First-principles data

Fe2CoNi (space group P2/m) by MACE-MPA-0 (machine-learned potential) (remark: without LO-TO splitting) → highest optical phonon frequency at Γ 245 cm-1
Bi4PO4Br (space group C2/m) by MACE-MPA-0 (machine-learned potential) (remark: without LO-TO splitting) → highest optical phonon frequency at Γ 488 cm-1
ordered Ge₁.₅Sn₁.₅N₄ (space group Imm2) by PET-MAD-S 1.6 (machine-learned potential) (remark: without LO-TO splitting) → highest optical phonon frequency at Γ 845 cm-1
tetradymite-type Sb₂SeTe₂, under uniaxial strain of -1.5% in the [112̄0] direction by PET-MAD-S 1.6+D3(BJ) (machine-learned potential) (remark: without LO-TO splitting) → highest optical phonon frequency at Γ 187 cm-1; vs expt.: unstrained Sb2SeTe2 (rhombohedral tetradymite-type, R-3m): highest zone-centre phonon = 168 cm⁻¹ (300 K, polarised micro-Raman)